Computed values

| Formula | Symmetry | Case | observed | Functional | Remark | Result |
|---|---|---|---|---|---|---|
| Ta2V3Si | P63/mmc | r2SCAN structure | - | r²SCAN+SOC | - | ρ₀λ product along a (constant mean free path approximation) 15.8 ×10⁻¹⁶ Ω m²; c-axis ρ₀λ figure of merit in the constant-mean-free-path approximation 9.66 ×10⁻¹⁶ Ω m²; resistivity times electron mean free path (same λ for all states, from the directional mean of the conductivity) 13.0 ×10⁻¹⁶ Ω m² |
| wurtzite AlN with 41.7% Sc on the cation sublattice | - | (0001) film, in-plane biaxial strain 0%, a single quasi-random Al28Sc20N48 configuration | - | r²SCAN+rVV10 | not checked against measurements | a 3.308 Å; c-axis lattice parameter 4.977 Å |
| adsorbate-free Co(0001) | - | surface Co atom (bonded to 9 Co, and to Cl of the adsorbate; 0.1 Å above the adsorbate-free surface's top heavy atom) beside intact adsorbed SiMe3Cl, adsorbate coverage of 1.19 per nm² | - | r²SCAN on r²SCAN+rVV10 geometries | at best metastable, as a reacted form is lower | Bader atomic charge q(Co) in the electronic ground state 0.08 e; Bader charge on Co in the core-hole state, including the charge of the hole -0.02 e; local spin magnetic moment on Co in the ground state 1.83 μB; Co local magnetic moment (spin part, with core hole) 0.53 μB |
| a Si dangling bond (backed by two Si and one O) near the interface of HfO2/nitrided SiO2 on Si(001) | - | 0.4 Å into the Si from interface 1, the upper (001) face of Si against SiO2 | - | hybrid DFT (HSE06) | one site in one model; this method failed its lab check | E(+1/0) − EV, with EV of Si 0.29 eV; E_CBM(Si) − ε(+1/0) 0.84 eV; thermodynamic charge-state transition energy (+1/0) measured from the valence band top of amorphous SiO2 4.06 eV; (+1/0) charge transition level below the CBM of amorphous SiO2 3.42 eV; thermodynamic charge-state transition energy (+1/0) measured from the valence band top of amorphous HfO2 3.36 eV; (+1/0) charge transition level below the CBM of amorphous HfO2 2.20 eV |
| one Cd atom on free-standing pristine hexagonal bilayer SiO2 | - | - | - | r²SCAN+rVV10 | this method missed its lab check | binding strength at the deepest site, measured from the isolated atom (positive if bound) 0.15 eV; relative energy of the permeation transition state (reference: isolated atom) 1.30 eV; adsorption energy at the most stable site relative to bulk Cd, negative if more stable than the bulk 1.18 eV; E_f of the penetration transition state (μ_Cd = bulk Cd) 2.63 eV |
| palladium silicide (Pd2Si) | P-62m | freestanding [0001]-oriented nanowire, 0.56 nm in diameter,, wire stoichiometry Pd4Si2, 6 atoms in the 1D unit cell | - | DFT (r2SCAN) | - | fraction of bulk bonds broken in the ideal cut (bond cutoff 3.06 Å) 47 %; fraction of atoms with CN < CN_bulk in the ideal bulk-truncated structure 100 % |
| amorphous In-Ga-Zn-O (In:Ga:Zn = 5:1:3) | - | Zn atom (neighbours O at 1.89, 1.90 and 1.90 Å; nearest metal Zn at 3.06 Å; 2.28 Å from the defect) at an O vacancy (charge +2; the missing O was bonded to 2 In and 2 Zn; nearest metals Zn at 2.3 Å, In at 2.6 Å, Zn at 2.8 Å, In at 2.8 Å and Ga at 3.1 Å) | - | HSE06 on r²SCAN geometries | such values missed their lab check; a learned potential made the glass; includes a lasting rearrangement of the glass | C_Q(⁶⁷Zn) 55.6 MHz; ηQ 0.26 |
| CH3F adsorbed on bare NiSi(010), in the setting Pnma, whose b is the shortest axis | - | coverage 0.89 per nm², intact | - | r²SCAN+rVV10 | the thin slab distorts; the surface is metastable, as it has a lower form | shortest adsorbate–surface F–Ni distance 2.30 Å; largest C-F bond length change, adsorbed minus free molecule 0.026 Å; largest C-H bond length change, adsorbed minus free molecule -0.002 Å |
| hydroxylated α-cristobalite SiO2(101) with 4.9 single silanols per nm² | - | reaction O-MoCl4* + H2S → O-MoCl3(SH)* + HCl (co-reactant's ligand exchange; following O-H* + MoCl5 → O-MoCl4* + HCl; the grafted Mo is bonded to one O of the surface), surface cell area 1.63 nm² | - | r²SCAN+rVV10 | this method missed its lab check on barriers | energy barrier measured from the adsorbed state 0.72 eV; ETS relative to separated reactants -0.05 eV; barrier for the back reaction of the adsorbed products 0.38 eV; energetic span of the reaction path, desorption included (largest rise from any state to a later one) 0.85 eV |
| Si dangling bond (backed by three O) with added H near the interface of SiO2 on Si(001) (model 2) | - | 2.6 Å into the a-SiO2 from interface 1 | - | HISS | one site in one model; a lower structure may be missing; the same calculation in HSE06 missed its lab check | passivation energy E_pass vs. molecular H2 (EF = Ev + Eg/2 of Si, exothermic if negative) -2.06 eV |
| hexagonal Laves phase Ru2Sc | - | - | - | r²SCAN + Boltzmann transport | this method missed its lab check; the mean free path is too short for Boltzmann transport to be reliable | ρa(295 K), phonon-limited 74.4 μΩ-cm; electron-phonon resistivity at 295 K along [001] 44.7 μΩ-cm; direction-averaged phonon-limited resistivity at 295 K 60.9 μΩ-cm |
| L21 AlZrNi2 | - | - | a = 6.12 Å | RPBE | the lattice has imaginary phonons at 295 K in one or more functionals | lattice constant a 6.176 Å |
| InGaZnO4 quenched into the amorphous state at 270 K ps⁻¹ | - | In atom (bonded to 5 O and 1 H; to 5 O without the defect; 1.87 Å from the defect) at interstitial H (charge -1; as H on metal; nearest metals Zn at 1.7 Å, In at 1.9 Å, Zn at 2.6 Å, Ga at 2.8 Å and Ga at 3.0 Å) | - | HSE06 on r²SCAN geometries | such values missed their lab check, which had only other elements; a learned potential made the glass; usually not the lowest form at this charge | ¹¹⁵In C_Q 214 MHz |
| body-centered cubic niobium | - | niobium-vacancy-assisted migration of niobium-site silicon, path: the lowest for long-range travel | - | RPBE | an unconfirmed saddle; the same calculation in PBEsol missed its lab check | migration volume (positive if pressure raises the barrier) 2.7 Å3; dE_m/dε for in-plane biaxial strain, (110) plane (ε > 0 in tension, min. over orientations) -22 meV/%; biaxial strain sensitivity of the activation energy for migration, (110) plane, tension positive, signed maximum over orientations -7 meV/%; strain sensitivity of the diffusion (migration) barrier, ∂Em/∂ε, uniaxial stress along [100], tension positive -8 meV/% |
| two-atom system of uncharged Tc and Hf in free space | - | head-on approach along the lowest potential curve found, at the stated c.m. energy | - | scalar-relativistic PBE0 | not checked against measurements; lacks spin-orbit coupling, which matters here | apsis of the collision at 1 eV 1.674 Å; apsis of the collision at 3 eV 1.620 Å; apsis of the collision at 10 eV 1.508 Å; apsis of the collision at 30 eV 1.352 Å; apsis of the collision at 100 eV 1.138 Å |
| H at an interstitial site in amorphous In-Ga oxide (In:Ga = 2:1 at. ratio) | - | +1 charge state, OH with O bonded to In×3 (2.20/2.20/2.48 Å), d(H···O) = 1.83 Å to the next O | - | DFT (r2SCAN) | a learned potential made the glass; this method's wavenumbers just missed their lab check | harmonic ν(O-H) 3288 cm⁻¹; R_O-H 0.989 Å; Bader charge of H 0.61 e |